{"compound": "CuZr", "space_group": "Pm-3m", "method": "LDA+SOC", "remark": "doubtful: the average over energy may be far from the value at the Fermi level itself, and can even change the other way", "DOS near EF (about ±0.2 eV) [states/eV per atom]": 1.355}
{"compound": "cubic magnesium germanide", "method": "WC", "remark": "doubtful: the gap is so narrow that the bands may be crossed or inverted", "computed electronic band gap [eV]": 0.09, "lab value": "band gap 0.53 eV (300 K, indirect)"}
{"compound": "BiInGa2O6", "space_group": "P-3m1", "method": "GGA-PBEsol", "direction-averaged hole mass mh (harmonic mean) [m0]": 2.019}
{"compound": "SrSnCSe", "space_group": "R3m", "system": "pressure: 2 GPa", "method": "GGA-PBEsol", "Fermi velocity averaged over the Fermi surface [10⁵ m/s]": 2.160}
{"compound": "Mo2RuIrO8", "space_group": "Cmmm", "method": "SevenNet-0 (machine-learned potential)", "remark": "doubtful: it relaxed to a cell whose proportions differ from the given one's by over 8%", "lowest q = 0 optical phonon frequency ν_opt (minus sign if imaginary) [cm-1]": 110.6}
{"compound": "Ba4AlSn3", "space_group": "Pmm2", "system": "(001)-plane biaxial strain: +3.6%, cell clamped out of plane", "method": "RPBE", "computed electronic band gap [eV]": 0.00}
{"compound": "InGaPSb", "space_group": "R3m", "method": "GGA-PBEsol", "formation energy from the elements [eV atom⁻¹]": -0.17}
{"compound": "LaYAl2O6", "space_group": "R32", "system": "-0.5% [0001] uniaxial strain", "method": "SevenNet-l3i5+D3(BJ) (machine-learned potential)", "atomic volume [Å³/atom]": 10.6}
{"compound": "YVAs2", "space_group": "P4/mmm", "system": "(001) plane strained biaxially by +1.5%", "method": "GGA-PBEsol", "out-of-plane strain normal to (001) [%]": -0.291}
{"compound": "wurtzite magnesium telluride", "system": "(0001) plane strained biaxially by -3%", "method": "MACE-MPA-0+D3(BJ) (machine-learned potential)", "strain energy [meV per atom]": 14.47, "average in-plane stress (tensile positive) [GPa]": -2.425}
{"compound": "Hf4TiN5", "space_group": "I4/mmm", "system": "(001) plane strained biaxially by -0.5%", "method": "GGA-PBEsol", "atomic volume [Å³/atom]": 10.9}
{"compound": "Cr2O3", "space_group": "R-3c", "system": "+0.5% biaxial strain in the (0001) plane", "method": "rigid-ion Morse (force field)", "atomic volume [Å³/atom]": 9.9, "lab value": "unstrained Cr2O3 (R-3c): volume 9.64 Å³/atom (diffraction)"}
{"compound": "SbGaAlN3", "space_group": "Cc", "method": "SevenNet-0+D3(BJ) (machine-learned potential)", "incompressibility [GPa]": 127}
{"compound": "SnSi2", "space_group": "P6/mmm", "method": "PET-OMAD-S (machine-learned potential)", "ΔE (vs. Imm2 phase) [meV per atom]": 207.6}
{"compound": "GaS (gallium(II) sulfide)", "system": "2D slab", "method": "PW91", "CBM depth below vacuum [eV]": 4.10}
{"compound": "CuCo2CrO4", "space_group": "C2/m", "system": "+1% biaxial strain in the (001) plane", "method": "GGA-PBEsol", "atomic volume [Å³/atom]": 10.0}
{"compound": "cubic CsO4Cl", "space_group": "F-43m", "method": "LDA", "lowest q = 0 optical phonon frequency ν_opt (minus sign if imaginary) [cm-1]": 70.32}
{"compound": "Zr6TiN7", "space_group": "R-3m", "method": "PET-OMat-S (machine-learned potential)", "Hill-averaged shear modulus GH [GPa]": 133.3, "VRH Young's modulus [GPa]": 337.4, "C11 [GPa]": 403.9, "C12 [GPa]": 142.5, "C13 [GPa]": 168.7, "C33 [GPa]": 387.6}
{"compound": "K2TaNbO6", "space_group": "Pmm2", "method": "GGA-PBEsol", "computed minimum vertical band gap [eV]": 2.048}
{"compound": "Mn2RuPtAs2", "space_group": "Pmn21", "method": "MACE-MPA-0 (machine-learned potential)", "remark": "without LO-TO splitting", "highest phonon wavenumber at q = 0 (without LO–TO splitting) [cm-1]": 256}
{"compound": "CdZnSn2O6", "space_group": "R3", "system": "[0001]–[11-20] shear strain: +3.6%", "method": "LDA", "remark": "doubtful", "direction-averaged hole mass mh (harmonic mean) [m0]": 2.265}
{"compound": "β-silicon nitride", "space_group": "P63/m", "system": "pressure: 15 GPa", "method": "GGA-PBEsol", "remark": "without LO-TO splitting", "highest phonon wavenumber at q = 0 (without LO–TO splitting) [cm-1]": 1110, "lab value": "Si3N4 (P63/m) at ambient pressure: highest zone-centre phonon 1047 cm⁻¹ (Raman)"}
{"compound": "Ni2Cu3", "space_group": "R-3m", "system": "+3% [0001] uniaxial strain", "method": "r²SCAN", "DOS near EF (about ±0.2 eV) [states/eV per atom]": 0.617, "spin polarisation near the Fermi level [%]": -37.03}
{"compound": "BiSbSTe2", "system": "2D slab", "method": "LDA", "computed minimum vertical band gap [eV]": 0.890}
{"compound": "TaAs (tantalum arsenide)", "space_group": "P-6m2", "system": "(0001) plane strained biaxially by -1.5%", "method": "optB88-vdW", "remark": "without LO-TO splitting", "highest phonon wavenumber at q = 0 (without LO–TO splitting) [cm-1]": 242, "lab value": "unstrained TaAs (non-centrosymmetric body-centred tetragonal, I41md): highest zone-centre phonon 260.9 cm⁻¹ (single crystal, 300 K, polarized Raman scattering)"}
{"compound": "Ge4SSe2Te", "space_group": "Pm", "system": "+2% biaxial strain in the (001) plane, other dimensions held", "method": "LDA", "direction-averaged hole mass mh (harmonic mean) [m0]": 0.784}
{"compound": "SrCaSi", "space_group": "Pnma", "system": "(001) plane strained biaxially by +1%", "method": "GGA-PBEsol", "computed electronic band gap [eV]": 0.39}
{"compound": "Bi2O2ClBr", "system": "2D slab", "method": "PBEsol+D3", "CBM depth below vacuum [eV]": 4.74}
{"compound": "CSi5", "space_group": "P3m1", "method": "GGA-PBE", "crystallographic density Dx [g/cm³]": 2.483, "mean nearest-neighbour distance [Å]": 2.139, "lattice parameter a [Å]": 3.612, "lattice constant c [Å]": 9.023, "average distance from the C site to its 4 nearest neighbors [Å]": 2.099}
{"compound": "PtPdGeSi", "space_group": "Pm", "system": "(010) plane strained biaxially by +3%", "method": "PET-OMAD-S (machine-learned potential)", "atomic volume [Å³/atom]": 15.6}
{"compound": "In3AlN3Sb", "space_group": "Pm", "method": "GGA-PBEsol", "DOS near EF (about ±0.2 eV) [states/eV per atom]": 0.161}
{"compound": "InGa2P2As", "space_group": "I-4m2", "method": "PET-OMat-S (machine-learned potential)", "formation energy from the elements [eV atom⁻¹]": -0.31}